Q: What does WC give for MgLa3Ru in Pm-3m?
A: The N(E) within ~0.2 eV of EF is 0.956 states/eV per atom.

Q: What does HSE06 give for Ag2CdSiSeTe3 in P1 (P1 order with 42% unlike pairs)?
A: The formation enthalpy is -0.32 eV per atom.

Task: estimate the GGA-PBEsol result for orthorhombic BiSb3S3Te3 in Imm2, orthorhombic (at p = 2 GPa).
Answer: N(E) within ~0.2 eV of EF 0.510 states/eV per atom

Task: estimate the HSE06 result for cubic Ni2Sc in Fd-3m, cubic.
Answer: calculated band gap 0.00 eV

Q: What does GGA-PBEsol give for In2Ga5PSb6 in R3m (+1.2% uniaxial strain along [0001])?
A: The strain energy Es is 1.098 meV atom⁻¹ and the axial stress under uniaxial loading (tensile positive) is 1.056 GPa.

Task: estimate the MGGAC result for hexagonal AlCr2Ta2C3 in P63/mmc, hexagonal.
Answer: magnetization M 0.39 μ_B/atom

Task: estimate the GGA-PBEsol result for tetragonal AlLi2BSe4 in I-4, tetragonal.
Answer: single-crystal elastic constant C13 41.81 GPa, single-crystal elastic constant C33 56.70 GPa, single-crystal elastic constant C44 33.27 GPa, ν (Hill average) 0.308, speed of sound (longitudinal, polycrystalline) 4.455 km s⁻¹ and polycrystalline transverse sound velocity 2.345 km s⁻¹

Q: What does r²SCAN give for ZrGa2-type Al2Ti (at p = 4.5 GPa)?
A: The average volume per atom is 15.2 Å³ per atom.
Measurements on Al2Ti (Cmmm) at ambient pressure find a volume of 16.09 Å³/atom (diffraction).

Q: What does PBEsol+D3 give for SnZnS2 in P3m1?
A: The formation enthalpy is -0.53 eV per atom.

Q: What does r²SCAN give for tetragonal Bi2AuCuSr4 in P4/mmm, tetragonal?
A: The average volume per atom is 31.5 Å³ per atom.

Task: estimate the LMBJ result for monoclinic GaHg2AgS2Se2 in Cm, monoclinic.
Answer: hole effective mass (harmonic mean over directions) 0.462 m_e

Task: estimate the EAM (force field) result for Ag2CoAu9 in C2/m.
Answer: Voigt–Reuss–Hill shear modulus 33.99 GPa, VRH-averaged elastic modulus E 95.36 GPa, ν (Hill average) 0.403, speed of sound (longitudinal, polycrystalline) 3.472 km s⁻¹, polycrystalline transverse sound velocity 1.402 km s⁻¹ and ΘD (elastic) 186.1 K

Task: estimate the r²SCAN result for delta-VPO5 (-1% uniaxial strain parallel to [001]).
Answer: hole effective mass (harmonic mean over directions) 4.151 m_e, strain energy Es 0.719 meV atom⁻¹ and axial stress under uniaxial loading (tensile positive) -1.788 GPa

Task: estimate the SevenNet-l3i5 (machine-learned potential) result for BiFe2AlO6 in P4/mmm (remark: without LO-TO splitting).
Answer: top zone-centre optical mode 613 cm⁻¹

Task: estimate the rVV10 result for hexagonal Rn in P63/mmc, hexagonal.
Answer: average volume per atom 58.8 Å³ per atom

Q: What does HSE06 give for Cu3NS4 in I-42m (on the lattice of Cu3BS4) (remark: doubtful)?
A: The calculated direct gap Eg,dir is 0.919 eV.

Task: estimate the revTPSS result for tetragonal GaHg2NaS4 in I-42m, tetragonal.
Answer: hole effective mass (harmonic mean over directions) 0.364 m_e

Q: What does DD-r2SCANH give for AsOF in Cc?
A: The calculated direct gap Eg,dir is 7.518 eV.

Task: estimate the r²SCAN result for L21 SnCuNi2 (-0.75% uniaxial strain parallel to [001]).
Answer: average volume per atom 13.0 Å³ per atom
When unstrained SnCuNi2 (Fm-3m) is measured, the volume is 13.05 Å³/atom (diffraction).

Q: What does LAK give for tetragonal Ga2ZnV in I-4m2, tetragonal (-1.2% uniaxial strain parallel to [001])?
A: The N(E) within ~0.2 eV of EF is 0.447 states/eV per atom and the average Fermi velocity is 4.149 10⁵ m/s.

Task: estimate the PET-OMAD-S (machine-learned potential) result for tetragonal AgSe in I4/m, tetragonal (+1.2% uniaxial strain parallel to [001]).
Answer: average volume per atom 23.5 Å³ per atom

Task: estimate the HSE06 result for Cu2Sb-type AlMnGe ((001) biaxial strain, ε = -1.5%).
Answer: magnetization M 0.99 μ_B/atom
In experiments on unstrained AlMnGe (Cu2Sb type, P4/nmm), the saturation moment per atom is 0.567 μB.

Q: What does HSE06+D3(BJ) give for TaMo2S2Se4 in P3m1?
A: The calculated band gap is 0.00 eV.

Q: What does GGA-PBEsol give for post-perovskite MgGeO3 in Cmcm, orthorhombic ((001) biaxial strain, ε = +0.5%)?
A: The calculated band gap is 2.62 eV.
In the lab, unstrained MgGeO3 (Pbca) shows an optical gap of 5.68 eV (polycrystal, 295 K, diffuse reflectance).